Calculated properties

We ran HSE on RaHfO₃ (space group Pm-3m) and found that its theoretical least direct gap is 5.25 eV. We ran r²SCAN on YZr₂B₆ (space group P6/mmm) (spin-orbit: if heavy) and found that its phonon-limited resistivity at 300 K along the best direction in r2SCAN, with any correction for spin-orbit coupling is 7.95 μΩ cm, its ratio of the highest to the lowest resistivity by direction in r2SCAN, with any correction for spin-orbit coupling is 2.39, its phonon-limited resistivity at 77 K by Ziman's formula in r2SCAN, with any correction for spin-orbit coupling is 0.53 μΩ cm, its rise of the phonon-limited resistivity with temperature at 300 K in r2SCAN, with any correction for spin-orbit coupling is 0.503 % per K, its Drude lifetime of the electrons at 300 K is 26.1 fs and its plasma energy in r2SCAN is 4.36 eV. We ran HSE06 with spin-orbit coupling on Rb₄Pd₂PoSe₂S (space group Pmm2) and found that its spin splitting at the conduction edge in HSE06 is 53 meV, its valley splitting of the valence edge in HSE06 is 0.000 meV and its excess of the least direct gap over the band gap with spin-orbit coupling in HSE06 is 0.72 eV. When LiAlSi₂O₆ (space group C2/c) is calculated with HSE, the theoretical least direct gap is 7.64 eV. When Ta₆AuIn (space group F4₁32) is calculated with r²SCAN, the formation energy is 0.0 eV per atom. When RuOsP₈ (space group P-31c) is calculated with r²SCAN, the theoretical band gap is 0.1 eV. As measured, MnB (Pnma) has a saturation moment per atom of 0.9182 μB (powder, magnetometry). We ran r²SCAN on FeB-type MnB (space group Pnma) and found that its net magnetic moment is 1.0 μB per atom. When HfTaNbON₄ (space group Cmc2₁) is calculated with r²SCAN, the theoretical least direct gap is 1.92 eV. We ran r²SCAN on MoTcB4 (space group Pmmn) and found that its theoretical band gap is 0.0 eV. We ran r2SCAN+U on WMoO₆ (space group Fm-3m) and found that its theoretical least direct gap is 0.68 eV and its theoretical band gap with spin-orbit coupling is 0.55 eV. We ran HSE on CsNaSn₂Sb₂ (space group R3m) and found that its theoretical band gap is 0.5 eV. When MgNiTiO(PO4)2 (space group Pnma) is calculated with Boltzmann equation in r2SCAN+U (remark: without scattering by spins), the mean lattice thermal conductivity in r2SCAN+U at 300 K is 2.10 W/(m K). When Fe₂CoAs₂P₄ (space group P-1) is calculated with r²SCAN, the net magnetic moment is 0.0 μB per atom. We ran HSE on Ga₅As₅H₅IBr₄ (space group Pmn2₁) and found that its theoretical band gap with spin-orbit coupling is 2.75 eV. When BaBi2O4 (space group C2/m) is calculated with r²SCAN, the reflectance at 58.4 nm by TDDFT is 5.5 %, the reflectance at 30.4 nm by TDDFT is 0.41 %, the depth of absorption at 58.4 nm by TDDFT is 10.1 nm and the depth of absorption at 30.4 nm by TDDFT is 23.0 nm. When BAsSe₃ (space group C2/m) is calculated with DD-r2SCANH with spin-orbit coupling, the theoretical band gap is 1.0 eV. We ran r²SCAN on Zr₂B₂N (space group P-6m2) and found that its net magnetic moment is 0.0 μB per atom. When Li₂MgSe₂ (space group R3m) is calculated with r2SCAN+rVV10, the formation energy is -1.4 eV per atom. When NaBaTaNbO₅N (space group P4mm) is calculated with DD-r2SCANH with spin-orbit coupling, the excess of the least direct gap over the band gap by DD-r2SCANH is 0.96 eV. When Ca₃Lu₂Ta₂Mo₃O₂₀ (space group C2/c) (gap: G0W0) is calculated with MPB, on r2SCAN with the gap of G₀W₀@r2SCAN, the shortest wavelength at which a waveguide's dispersion is anomalous is 546 nm. When HoNbB4 (space group P6/mmm) is calculated with r²SCAN, the volume is 10 Å³ per atom. We ran r²SCAN on Cs₂Se₂S (space group Pmc2₁) and found that its density is 3.81 g/cm³, its energy above competing phases is 32 meV/atom and its cohesive energy is 2.84 eV/atom. We ran HSE on Na₈CdPdSc₄O₁₂ (space group P-1) and found that its theoretical band gap is 3.7 eV. When Mg₃Hf₂N₄ (space group R-3m) is calculated with r²SCAN, the shear modulus is 80 GPa and the Young's modulus is 204 GPa.